| Crystal | Symmetry | Theory | Remark | Result | experiment |
|---|---|---|---|---|---|
| Cu2NiO3 | Pmmn | r2SCAN+U | - | largest site-resolved magnetic moment 1.66 Bohr magnetons; magnetisation μ0M 0.00 T; magnetic energy difference ΔE = E_other − EFM (lowest-energy other order) -81 meV per magnetic atom | - |
| Ba3Ni2O6 | I4/mmm | DFT-r2SCAN | the magnetic order is undecided | largest site-resolved magnetic moment 0.92 Bohr magnetons; magnetisation μ0M 0.00 T; abs(P(EF)) 0.00 %; magnetic energy difference ΔE = E_other − EFM (lowest-energy other order) -3 meV per magnetic atom | - |
| A15 Ti3Hg | - | DFT-r2SCAN | - | largest site-resolved magnetic moment 0.38 Bohr magnetons; magnetisation μ0M 0.00 T; abs(P(EF)) 0.00 %; magnetic energy difference ΔE = E_other − EFM (lowest-energy other order) -5 meV per magnetic atom | - |
| Mg2NiTa2O8 | C2/c | DFT-r2SCAN | the magnetic order is undecided | largest site-resolved magnetic moment 1.67 Bohr magnetons; magnetisation μ0M 0.16 T; magnetic energy difference ΔE = E_other − EFM (lowest-energy other order) 0.0 meV per magnetic atom | - |
| Sc2RuAl3 | P63/mmc | DFT-r2SCAN | the magnetic order is undecided | largest site-resolved magnetic moment 0.13 Bohr magnetons; magnetisation μ0M 0.05 T; abs(P(EF)) 21 %; magnetic energy difference ΔE = E_other − EFM (lowest-energy other order) 1 meV per magnetic atom | - |
| Sc9Cd3O2 | P-3m1 | DFT-r2SCAN | the magnetic order is undecided | largest site-resolved magnetic moment 0.14 Bohr magnetons; magnetisation μ0M 0.08 T; abs(P(EF)) 31 %; magnetic energy difference ΔE = E_other − EFM (lowest-energy other order) 2 meV per magnetic atom | - |
| spinel cadmium thiochromite | Fd-3m | DFT-r2SCAN | - | largest site-resolved magnetic moment 2.81 Bohr magnetons; magnetisation μ0M 0.51 T; magnetic energy difference ΔE = E_other − EFM (lowest-energy other order) 13 meV per magnetic atom | ordered moment 3 μB (normal cubic spinel, single crystal, for Cr, 2 K, SQUID magnetometry), saturation moment per atom 0.793 μB (spinel, single crystal, 4.2 K, vapor transport grown) |
| TiMoN2 | P-6m2 | DFT-HSE06 | the magnetic order is undecided | largest site-resolved magnetic moment 0.16 Bohr magnetons; magnetisation μ0M 0.10 T; magnetic energy difference ΔE = E_other − EFM (lowest-energy other order) 7.4 meV per magnetic atom | - |
| LiMo2O4 | Imma | r2SCAN+U+rVV10 | - | largest site-resolved magnetic moment 1.66 Bohr magnetons; magnetisation μ0M 0.00 T; magnetic energy difference ΔE = E_other − EFM (lowest-energy other order) -116 meV per magnetic atom | - |
| Ba2ScAs2 | Ibam | DFT-r2SCAN | - | largest site-resolved magnetic moment 0.29 Bohr magnetons; magnetisation μ0M 0.00 T; abs(P(EF)) 0.00 %; magnetic energy difference ΔE = E_other − EFM (lowest-energy other order) -9 meV per magnetic atom | - |
| Ba4Nb3O12 | P63mc | DFT-r2SCAN | the magnetic order is undecided | largest site-resolved magnetic moment 0.11 Bohr magnetons; magnetisation μ0M 0.04 T; abs(P(EF)) 96 % | - |
| CrNiAs | P-62m | DFT-r2SCAN | - | largest site-resolved magnetic moment 3.19 Bohr magnetons; magnetisation μ0M 0.91 T; abs(P(EF)) 17 %; magnetic energy difference ΔE = E_other − EFM (lowest-energy other order) 79 meV per magnetic atom | ordered moment 1.25 μB (powder, for Cr, neutron diffraction), saturation moment per atom 0.3713 μB (powder, 4.2 K, SQUID magnetometry) |